Calculated properties

crystal & space group & system & lab value & theory & remark & result \\
\hline
ordered PbS$_{0.8}$Te$_{0.2}$ & Immm, no. 71 & neutral sulfur vacancy defect (site 2 of 2), 30-atom cell & - & DD-r²SCANH & - & theoretical largest energy gap near the Fermi level 0.479 eV; theoretical energy gap between occupied and unoccupied states 0.479 eV \\
MnTiVSe4 & P1 & Sn substituting for Ti, 1 in 4 & - & sX-LDA & - & theoretical largest energy gap near the Fermi level 0.951 eV; theoretical energy gap between occupied and unoccupied states 0.951 eV; total magnetization of the cell 0.000 μ_B; largest atomic spin magnetic moment 4.682 μ_B \\
Ag$_2$V$_4$O$_{11}$ & P-1, no. 2 & - & Ag2V4O11 (C2/m): band gap = 2.0 eV (nanostructure, diffuse reflectance) & HSE06 & - & theoretical largest energy gap near the Fermi level 2.194 eV; theoretical energy gap between occupied and unoccupied states 2.194 eV \\
BaS$_3$ & P2$_1$2$_1$2, no. 18 & lanthanum substitutional on barium (10-fold site), 1 in 8 & BaS3 (P-421m): band gap = 2.51 eV (nanostructure, diffuse reflectance) & PBEsol & doubtful: the moment doesn't fit the electron count, so bands are partly filled on this k-mesh & theoretical largest energy gap near the Fermi level 0.563 eV; theoretical energy gap between occupied and unoccupied states 0.000 eV \\
Ac$_2$O$_3$ & P-3m1, no. 164 & - & - & DSH & - & theoretical largest energy gap near the Fermi level 6.122 eV; theoretical energy gap between occupied and unoccupied states 6.122 eV \\
K$_2$Y$_4$Cu$_4$Se$_9$ & C2/m, no. 12 & neutral copper self-interstitial, 38-atom cell & - & r2SCAN & - & theoretical largest energy gap near the Fermi level 1.025 eV; theoretical energy gap between occupied and unoccupied states 0.000 eV \\
Sc$_5$Cu$_5$O$_{13}$ & P1, no. 1 & yttrium substitutional on scandium (site 3 of 5), 20% Y & - & PBE0 & doubtful & theoretical largest energy gap near the Fermi level 1.260 eV; theoretical energy gap between occupied and unoccupied states 1.260 eV; total magnetization of the cell 2 μ_B; largest atomic spin magnetic moment 0.692 μ_B \\
BaSrTiSe$_4$ & P2$_1$/m, no. 11 & neutral barium vacancy defect, 28-atom cell & - & BLYP & - & theoretical largest energy gap near the Fermi level 1.731 eV; theoretical energy gap between occupied and unoccupied states 0.000 eV \\
BeCu$_2$SiTe$_4$ & I-42m, no. 121 & - & - & HSE06 & - & theoretical largest energy gap near the Fermi level 0.854 eV; theoretical energy gap between occupied and unoccupied states 0.854 eV \\
Ba$_3$HfFe$_2$O$_9$ & P-3m1, no. 164 & neutral barium vacancy defect (site 2 of 2), 30-atom cell & - & SOGGA11-X & - & theoretical largest energy gap near the Fermi level 2.199 eV; theoretical energy gap between occupied and unoccupied states 2.199 eV; total magnetization of the cell 14 μ_B; largest atomic spin magnetic moment 3.808 μ_B \\
wolframite-type GaTaO$_4$ & - & silver substitutional on gallium, 1 in 4 & undoped GaTaO4 (P2/c): band gap = 4.61 eV (powder, diffuse reflectance) & SCAN0 & doubtful & theoretical largest energy gap near the Fermi level 2.862 eV \\
Ga$_6$P$_4$AsSb & Pm, no. 6 & - & - & PBEsol+D3(BJ) & - & theoretical largest energy gap near the Fermi level 0.330 eV; theoretical energy gap between occupied and unoccupied states 0.330 eV \\
In$_2$GaAl$_2$N$_5$ & I-4m2, no. 119 & - & - & HSE06 & - & theoretical largest energy gap near the Fermi level 2.068 eV; theoretical energy gap between occupied and unoccupied states 2.068 eV \\
In3Ga3STe5 & - & sheet & - & HSE06 & - & theoretical largest energy gap near the Fermi level 1.908 eV; theoretical energy gap between occupied and unoccupied states 1.908 eV \\
RbInW2O8 & P-3m1 & - & - & HSEsol & - & theoretical largest energy gap near the Fermi level 6.421 eV; theoretical energy gap between occupied and unoccupied states 6.421 eV \\
Ca$_2$NCl & P6$_3$/mmc, no. 194 & neutral nitrogen vacancy defect, 32-atom cell & - & DD-RSH-CAM & - & theoretical largest energy gap near the Fermi level 2.176 eV; theoretical energy gap between occupied and unoccupied states 0.000 eV \\
CdZn$_2$Te$_3$ & C222$_1$, no. 20 & - & - & evGW0@r²SCAN & - & theoretical largest energy gap near the Fermi level 2.014 eV; theoretical energy gap between occupied and unoccupied states 2.014 eV \\
Cd$_2$HgZnS$_4$ & Pmm2, no. 25 & neutral antisite zinc on the cadmium sublattice, 32-atom cell & - & HSE06 & - & theoretical largest energy gap near the Fermi level 1.738 eV; theoretical energy gap between occupied and unoccupied states 1.738 eV \\
Cs2PdH4 & P42/mnm & neutral H interstitial, 28-atom cell & - & r2SCAN & - & theoretical largest energy gap near the Fermi level 1.270 eV; theoretical energy gap between occupied and unoccupied states 1.270 eV \\
MgH$_6$Cu$_3$O$_6$Cl$_2$ & P-3m1, no. 164 & - & - & HSE06 & doubtful & theoretical largest energy gap near the Fermi level 3.803 eV \\
high-pressure clinoenstatite (MgSiO3) & C2/c & Fe substituting for Si, 8.33% Fe & undoped MgSiO3 (enstatite, Pbca): band gap = 8.8 eV (300 K, normal-incidence specular reflectance) & PBEsol0 & - & theoretical largest energy gap near the Fermi level 3.038 eV; theoretical energy gap between occupied and unoccupied states 3.038 eV; total magnetization of the cell 4 μ_B; largest atomic spin magnetic moment 3.385 μ_B \\
CdHg$_3$ZnTe$_5$ & C2, no. 5 & bismuth substitutional on mercury (site 2 of 3), 1 in 9 & - & r2SCAN & - & theoretical largest energy gap near the Fermi level 0.577 eV; theoretical energy gap between occupied and unoccupied states 0.000 eV \\
RbLiTe & P4/nmm & - & - & r²SCAN+D3(BJ) & - & theoretical largest energy gap near the Fermi level 2.966 eV; theoretical energy gap between occupied and unoccupied states 2.966 eV \\
Cd2In2O5 & R3m & neutral O vacancy (site 4 of 5), 36-atom cell & - & HSE06 & - & theoretical largest energy gap near the Fermi level 0.501 eV; theoretical energy gap between occupied and unoccupied states 0.501 eV \\